## In4Ga3AlSb8 (No. 115)
r²SCAN results
remark: doubtful: the gap is so narrow that the bands may be inverted
reciprocal of the direction-averaged inverse hole effective mass: 0.043 m₀

## ZnO (Pm-3m)
r²SCAN+SOC results
density of states N(E) averaged over approximately E_F ± 0.2 eV: 0.141 states/eV per atom

## SrLaF5 (No. 123)
evGW0@r²SCAN results
theoretical bandgap energy: 9.23 eV

## Rb2SBr4 (No. 139)
LDA results
electron effective mass m*: 0.70 m₀

## ordered Ge0.875Si0.125 (No. 8), +2.25% [100] uniaxial strain
GGA-PBEsol results
atomic volume: 22.9 Å³ per atom

## YLuO3 (Pnma), +3% biaxial strain in the (100) plane
PBE0 results
theoretical bandgap energy: 6.36 eV

## MgSn5O6 (No. 99)
PET-MAD-S 1.6+D3(BJ) (machine-learned potential) results
atomic volume: 17.7 Å³ per atom

## SrAu2GeS2Se2 (P1)
HSE12s results
remark: doubtful: it includes the strain energy of another functional's geometry
ΔE relative to the C2 configuration: -14.53 meV/atom

## RbHgTlCl6 (No. 149)
PET-OMAD-S (machine-learned potential) results
atomic volume: 32.1 Å³ per atom

## Rb6H4ClF (No. 12)
GGA-PBEsol results
elastic-constant Debye temperature T_D: 193.7 K

## Y3N2 (R-3m)
HSE results
atomic volume: 18.4 Å³ per atom

## BaSiS3 (C2/m)
HSE results
crystal density: 3.384 g/cm^3
nearest-neighbor distance averaged over all atoms: 2.326 angstrom
unit-cell parameter a: 11.13 angstrom
cell parameter along the b axis: 8.984 angstrom
cell parameter along the c axis: 5.144 angstrom
β angle of the conventional unit cell: 93.31 °

## C8H16N2O8S2 (P-1), at 4 GPa
SevenNet-0+D3(BJ) (machine-learned potential) results
remark: doubtful: it relaxed to a cell whose proportions differ from the given one's by over 8%
atomic volume: 7.7 Å³ per atom
measured: C8H16N2O8S2 (P-1) at ambient pressure: volume = 9.32 Å³/atom (295 K, diffraction)

## CoAg3 (No. 221)
HSE results
density of states N(E) averaged over approximately E_F ± 0.2 eV: 0.237 states/eV per atom
largest local magnetic moment (spin contribution): 2.050 μB

## NpN (P63/mmc)
r²SCAN results
density of states N(E) averaged over approximately E_F ± 0.2 eV: 0.615 states/eV per atom
mean Fermi speed: 1.869 10⁵ m/s
DOS spin polarization near E_F: 83.78 %
largest local magnetic moment (spin contribution): 3.984 μB
measured: NpN (Fm-3m): ordered moment = 1.4 μB (for Np)

## CdGa2SiAs4 (No. 121)
PET-OMat-S+D3(BJ) (machine-learned potential) results
atomic volume: 23.4 Å³ per atom

## C4H16Cl4FeN2 (No. 14), at a pressure of 1.5 GPa
r²SCAN+D3(BJ) results
remark: without LO-TO splitting
highest optical phonon frequency at Γ: 3357 cm⁻¹

## PbHfO3 (Amm2)
PBEsol+U results
theoretical minimum direct band gap: 2.791 eV
measured: PbHfO3 (perovskite, Pbam): band gap = 3.4 eV (optical measurement)

## Hf2Zr5C3N4 (R3m), at 4 GPa
r²SCAN results
atomic volume: 12.2 Å³ per atom

## VHf3S4Te4 (No. 156), strained +1.2% in shear between [11-20] and [0001]
rVV10 results
net magnetization: 0.10 μB/atom

## α-oxygen (O), +1% [010] uniaxial strain
BEEF-vdW results
largest local magnetic moment (spin contribution): 0.821 μB
energy difference ΔE with respect to the unstrained lattice: -0.155 meV/atom
uniaxial stress σ (positive in tension): 0.069 GPa

## CrAl12 (No. 204), in the unit cell of CrPd12
HSE results
theoretical bandgap energy: 0.00 eV

## InVO4 (Cmcm), at 10 GPa
PBEsol+DMFT results
theoretical bandgap energy: 3.97 eV

## C4H4Cl2HgN2 (No. 15)
r²SCAN+D3(BJ) results
electron effective mass m*: 2.78 m₀

## ZrTi2V6 (No. 12)
GGA-PBEsol results
crystal density: 6.208 g/cm^3
nearest-neighbor distance averaged over all atoms: 2.526 angstrom
unit-cell parameter a: 9.342 angstrom
cell parameter along the b axis: 4.359 angstrom
cell parameter along the c axis: 6.711 angstrom
β angle of the conventional unit cell: 105.3 °

## Ta6Te (No. 15)
r²SCAN results
crystal density: 14.63 g/cm^3
nearest-neighbor distance averaged over all atoms: 2.760 angstrom
unit-cell parameter a: 7.667 angstrom
cell parameter along the b axis: 14.51 angstrom
cell parameter along the c axis: 5.258 angstrom
β angle of the conventional unit cell: 109.7 °

## C8H18N4O6 (P21/c), at 2 GPa
rVV10 results
remark: doubtful
reciprocal of the direction-averaged inverse hole effective mass: 6.409 m₀

## C12H4I4O2S4 (No. 2), at a pressure of 3 GPa
LDA results
atomic volume: 13.6 Å³ per atom
measured: C12H4I4O2S4 (P-1) at ambient pressure: volume = 17.76 Å³/atom (300 K, diffraction)

## CsHg2TlTe4 (No. 23)
r²SCAN results
crystal density: 6.120 g/cm^3
nearest-neighbor distance averaged over all atoms: 2.852 angstrom
unit-cell parameter a: 7.431 angstrom
cell parameter along the b axis: 9.253 angstrom
cell parameter along the c axis: 9.856 angstrom
average distance from the Tl site to its 4 nearest neighbors: 2.889 angstrom

## Sc6O6SeS2 (No. 162)
GGA-PBEsol results
K_0: 144 GPa

## Mn14FeCo (No. 123)
GGA-PBEsol results
net magnetization: 0.00 μB/atom

## CrCo7 (No. 123), biaxially strained by +1.5% in the (001) plane
r²SCAN results
remark: doubtful
atomic volume: 11.3 Å³ per atom